Computed values

crystal  space group  functional  volume [Å³ per atom]  experimental value
C₁₂H₁₂CrO₆  R3  r²SCAN+rVV10  9.5  volume 10.30 Å³/atom (293 K, diffraction)
strontium bismuth selenide (Sr₈Bi₅Se)  I-4  r²SCAN+rVV10  35.7  -
Nb2PdSe4S2  C2/m  r²SCAN+rVV10  21.2  -
silver cadmium palladium fluoride (Ag₂CdPdF₆)  C2/m  r²SCAN  14.4  -